Calculations on N2 O3 Ti4 (Pmmm) with r²SCAN yield a mean atomic volume of 10.0 Å^3/atom.

With HSE, we obtain for FeSc2AlO6 (P-6m2) a net magnetic moment μ of 0.00 μB per atom.

With PBEsol+DMFT at 600 K, we obtain for Lu1 Ni1 O2 (P21/m) (double counting: following, bands: pbesol, kelvin: 600) a fractional character of one magnetic ion type at the poorer band-gap edge from DMFT of 84 %.

With r²SCAN, we obtain for C2 Re1 W1 (R-3m) a ΔHf of 0.62 eV/atom.

Calculations on As1 Fe1 Nb1 Ni1 (Cmcm) with r2SCAN+rVV10 yield a ΔHf of -0.38 eV/atom.

With r²SCAN, we obtain for Ni2 O4 Sn1 (Fd-3m) a modulus of rigidity of 58 GPa and a Young's modulus E of 157 GPa.

Calculations on Al1 Ir1 Mn2 Pt1 Si1 (P21/m) with r²SCAN yield a mean atomic volume of 14.7 Å^3/atom.

With r2SCAN+rVV10, we obtain for KNaBa2S3 (R3m) a volumetric mass density of 3.32 g/cm3, a formation energy ΔEcp relative to the most competing phases of 62 meV per atom and a cohesive energy per atom of 4.15 eV/atom.

With r2SCAN+rVV10, we obtain for Co3 S5 Ti1 (C2/m) a volumetric mass density of 4.65 g/cm3, a formation energy ΔEcp relative to the most competing phases of 35 meV per atom, a cohesive energy per atom of 4.74 eV/atom and a total density of states (TDOS) at EF of 0.27 per eV per atom.

Calculations on Bi1 Ga1 O3 (Pcca) with r²SCAN yield a volumetric mass density of 7.77 g/cm3, a formation energy ΔEcp relative to the most competing phases of 16 meV per atom and a cohesive energy per atom of 4.38 eV/atom.

Calculations on the (11-20) surface of BiPaO4 (R-3m) with r²SCAN yield a surface energy σ of 0.86 J/m2.

With r²SCAN, we obtain for Bi2O3 (Fd-3m) a mean atomic volume of 18.1 Å^3/atom. When Bi2O3 (P-421c) is measured, the volume is 16.91 Å³/atom (diffraction).

Calculations on Co1 N4 V1 Y2 (P-1) with r²SCAN yield a net magnetic moment μ of 0.00 μB per atom.

With r²SCAN, we obtain for the (112) face of B3 Mn5 (I4/mcm) a surface energy σ of 2.76 J/m2.

With r²SCAN, we obtain for Ni3Pd5Te (C2/m) a mean atomic volume of 14.6 Å^3/atom.

With r²SCAN, we obtain for the (0001) face of Ba1 F4 H1 La1 Mn1 Si1 Sr1 (R3m) a surface energy σ of 0.44 J/m2.

With r²SCAN, we obtain for Mn6UO12 (P-1) a ΔHf of -2.27 eV/atom.

With r²SCAN, we obtain for Pt3HgCd2 (Cmcm) (no spin) a calculated electronic band gap of 0.00 eV.

Calculations on the (010) face of B3 Co1 Ti1 W2 (Cmcm) (ISPIN = 1) with r²SCAN yield a surface energy σ of 3.55 J/m2.

Calculations on HfTiMn4 (F-43m) with GGA-PBEsol yield a calculated electronic band gap of 0.00 eV.

Calculations on Mn1 O3 (Pm-3m) (j: 1.1, double counting: fixed, bands: pbesol, kelvin: 600) with PBEsol+DMFT at 600 K with J = 1.1 eV and a fixed double counting, paramagnetic yield a DMFT gap in the paramagnetic phase of 0.0 eV, a correlation-induced mass enhancement calculated with DMFT of 1.48, an electronic specific heat coefficient γ per formula unit from dynamical mean-field theory of 14.8 mJ/(mol K²), a max. long-lived local moment mz (DMFT, PM phase) of 0.89 μB and a largest equal-time local moment along one axis in DMFT of 2.20 μB.

Calculations on Cu2 O6 Ru1 (P-1) with r²SCAN yield a ΔHf of -0.70 eV/atom.

Calculations on VPd2 (C2/c) with r²SCAN yield a bulk modulus K of 174 GPa.

With r²SCAN, we obtain for Mo1 N4 Zn4 (I-4) a net magnetic moment μ of 0.00 μB per atom.